First-principles data

## cubic perovskite calcium titanate
GGA-PBE results
formation energy from the elements: -3.10 eV/atom
lab value: CaTiO3 (Pnma): formation enthalpy -1660.6 kJ/mol (298 K)

## Zr8O13 (R-3, no. 148)
GGA-PBE results
cell volume per atom: 14.7 A^3/atom

## In3GaAs4 (Cm)
GGA-PBE results
cell volume per atom: 28.1 A^3/atom

## M'-type gadolinium tantalate
GGA-PBEsol results
magnetization M: 1.17 μB/atom
lab value: GdTaO4 (C2/c): saturation moment per atom 1.147 μB (powder, saturating magnetisation at 2 K and 9 T)

## Pb4C3Ge (P-4m2, no. 115), under biaxial strain of +1.5% in the (001) plane
PET-OMAD-S (machine-learned potential) results
strain energy Es: 2.773 meV per atom
average of the two in-plane principal stresses (tension taken as positive): 1.383 GPa

## PtSn3S5Se3 (Pm)
r2SCAN meta-GGA results
remark: doubtful: it includes the strain energy of another functional's geometry
formation energy from the elements: -0.46 eV/atom

## ZnGa6SiN8 (Pm, no. 6)
GGA-PBEsol results
CBM effective mass: 0.20 m_0

## SnSi7 (I-42m, no. 121)
r2SCAN+rVV10 results
polycrystalline shear wave velocity: 4.458 km s⁻¹
θD from the mean sound velocity: 528.0 K

## Li5Cr4CoO10 (R-3m, no. 166)
r2SCAN meta-GGA results
highest spin moment of any atom: 2.880 Bohr magnetons

## Gd2AlGe2 (C2/c, no. 15)
PBE+U results
magnetization M: 2.96 μB/atom

## anatase-type ZrO2 (I41/amd)
GW (G0W0@PBE) results
calculated electronic band gap: 5.62 eV
lab value: ZrO2 (P21/c): band gap 5.5 eV

## CaI2 (Pnnm)
GGA-PBEsol results
incompressibility: 19 GPa

## cubic indium nitride, [111] axis strained by +2%, remaining dimensions unchanged
GGA-PBE results
strain energy Es: 4.060 meV per atom
longitudinal stress in uniaxial tension (+) or compression (−): 4.455 GPa

## WMoSe2Te2 (P3m1, no. 156), under biaxial strain of +1% in the (0001) plane
rev-vdW-DF2 results
cell volume per atom: 23.3 A^3/atom

## L12 ScGa3
r2SCAN meta-GGA results
frequency of the lowest Γ-point optical mode (negative values denote imaginary frequencies): 127.3 1/cm

## CuAu-ordered InGaP2 (P-4m2)
GGA-PBE results
cell volume per atom: 23.7 A^3/atom

## SrAsFeSnO6 (R3, no. 146)
GGA-PBE results
cell volume per atom: 13.6 A^3/atom

## SnZrSe4 (P-3m1, no. 164)
HSE06@PBE results
calculated lowest direct band-gap energy E_dir: 1.661 eV

## AlB5P6 (P-6m2, no. 187)
DFT-LDA results
CBM effective mass: 0.40 m_0

## cubic ferroferric oxide, under biaxial strain of +1.6% in the (001) plane
SevenNet-0 (machine-learned potential) results
strain energy Es: 2.165 meV per atom
average of the two in-plane principal stresses (tension taken as positive): 1.931 GPa

## Li8VO6 (R-3, no. 148), under biaxial strain of -2% in the (0001) plane
GGA-PBE results
magnetization M: 0.07 μB/atom

## KYAg10 (P6/mmm), -0.8% uniaxial strain along [1-100]
GGA-PBEsol results
cell volume per atom: 20.2 A^3/atom

## LaIn2Sn (P4/mmm)
GGA-PBE results
D(E) averaged from about 0.2 eV below to about 0.2 eV above EF: 0.537 states/eV per atom
G_VRH: 25.74 GPa
E_VRH: 66.25 GPa
elastic stiffness coefficient c11: 82.04 GPa
elastic stiffness coefficient c12: 43.76 GPa
elastic stiffness coefficient c13: 34.59 GPa

## Ta3WC4 (C2/m, no. 12), under biaxial strain of +3% in the (001) plane
PET-OMAD-S (machine-learned potential) results
cell volume per atom: 11.1 A^3/atom

## KScHf2O6 (Amm2, no. 38), pressurized to 2.5 GPa
GGA-PBE results
cell volume per atom: 13.7 A^3/atom

## MgZr2O5 (Cmcm, no. 63)
rigid-ion Morse (force field) results
cell volume per atom: 13.8 A^3/atom

## Pb2ZrTiO6 (P4mm)
r2SCAN meta-GGA results
remark: doubtful
CBM effective mass: 0.90 m_0

## ZrTi2N3 (P-3m1), on the lattice of ZrV2N3
r2SCAN meta-GGA results
D(E) averaged from about 0.2 eV below to about 0.2 eV above EF: 0.323 states/eV per atom

## SnReS3Se (P3m1, no. 156), under biaxial strain of +0.75% in the (0001) plane
PBE+D3(BJ) results
D(E) averaged from about 0.4 eV below to about 0.4 eV above EF: 0.406 states/eV per atom
strain energy Es: 1.440 meV per atom
average of the two in-plane principal stresses (tension taken as positive): 1.486 GPa

## elpasolite Rb2NaCrF6
SevenNet-l3i5 (machine-learned potential) results
incompressibility: 38 GPa

## Ge3Si3N8 (P-6, no. 174), under biaxial strain of -2.25% in the (0001) plane
GGA-PBEsol results
remark: doubtful
strain energy Es: 17.84 meV per atom

## HfIr3Rh3As4 (Amm2), +2% biaxial strain in the (100) plane, other dimensions held
GGA-PBEsol results
D(E) averaged from about 0.4 eV below to about 0.4 eV above EF: 0.534 states/eV per atom